First-principles data

rhombohedral Ru3Pb2Se2 (R-3m, #166)
functional: AM05
magnetic moment per atom: 0.1 Bohr magnetons per atom

rhombohedral CoAl (R-3m, #166)
functional: PBE
magnetic moment per atom: 0.3 Bohr magnetons per atom

tetragonal Al3FeCo2Ni2 (I4mm, #107), uniaxially strained by -0.8% along [100]
functional: PBE
magnetic moment per atom: 0.6 Bohr magnetons per atom

FeOCl, nanosheet
functional: PBEsol
remark: not the ground state
magnetic moment per atom: 1.3 Bohr magnetons per atom

MnAuSb (F-43m)
functional: r2SCAN
remark: not the ground state
magnetic moment per atom: 1.6 Bohr magnetons per atom

rhombohedral CrGaO3 (R32, #155)
functional: PBEsol
magnetic moment per atom: 0.0 Bohr magnetons per atom

cubic Be15Nb6Ni8 (Fm-3m, #225)
functional: PBE
magnetic moment per atom: 0.0 Bohr magnetons per atom

rhombohedral VAlO3 (R32, #155), uniaxially strained by +2% along [11-20]
functional: revPBE
magnetic moment per atom: 0.4 Bohr magnetons per atom

tetragonal MoO2 (I41/amd, #141)
functional: rev-vdW-DF2
magnetic moment per atom: 0.6 Bohr magnetons per atom

orthorhombic Pb2NiGe2O7 (P21212, #18)
functional: PBE+U
magnetic moment per atom: 0.2 Bohr magnetons per atom

tetragonal PrFe2GaPb (I4mm, #107)
functional: LAK
remark: not the ground state; 4f moments left out
magnetic moment per atom: 1.0 Bohr magnetons per atom

PdFe2 (C2/m), on the lattice of MnFe2
functional: PBEsol
magnetic moment per atom: 0.0 Bohr magnetons per atom

tetragonal TiVO4 (I-4m2, #119), +1% [001] uniaxial strain, lateral dimensions fixed
functional: PBE
magnetic moment per atom: 0.2 Bohr magnetons per atom

rhombohedral FePtPdNi (R3m, #160), (10-10) biaxial strain, ε = -2%
functional: vdW-DF-cx
magnetic moment per atom: 1.0 Bohr magnetons per atom

orthorhombic MnNiGaO4 (Imma, #74)
functional: PBE+U
magnetic moment per atom: 0.9 Bohr magnetons per atom

CsRbFe4As4 (Cmmm), -2.4% biaxial strain in the (100) plane
functional: PBE
magnetic moment per atom: 0.3 Bohr magnetons per atom

Heusler TiCo2Mn, applied [110]–[001] shear of +3.6%
functional: LDA
magnetic moment per atom: 1.2 Bohr magnetons per atom

orthorhombic CoPbSn2 (Cmce, #64)
functional: PBE
magnetic moment per atom: 0.0 Bohr magnetons per atom

orthorhombic Mg3FeF8 (Cmmm, #65), applied [010]–[100] shear of +5.4%
functional: LDA
magnetic moment per atom: 0.3 Bohr magnetons per atom

tetragonal Ag2CuTi (P4/mmm, #123), external pressure of 16 GPa
functional: LDA
magnetic moment per atom: 0.4 Bohr magnetons per atom

tetragonal KMnBi (P4/nmm, #129)
functional: r2SCAN+rVV10
magnetic moment per atom: 0.0 Bohr magnetons per atom

monoclinic Fe2Co3PtNi6 (Pm, #6), (010) biaxial strain, ε = +2%
functional: r2SCAN
magnetic moment per atom: 1.3 Bohr magnetons per atom

orthorhombic V2NbMoO8 (Cmmm, #65)
functional: PBE
magnetic moment per atom: 0.3 Bohr magnetons per atom

rhombohedral PdFe (R-3m, #166)
functional: PBEsol
magnetic moment per atom: 1.6 Bohr magnetons per atom
experiment: Fe0.5Pd0.5 (alloy, Fm-3m): saturation moment per atom = 1.604 μB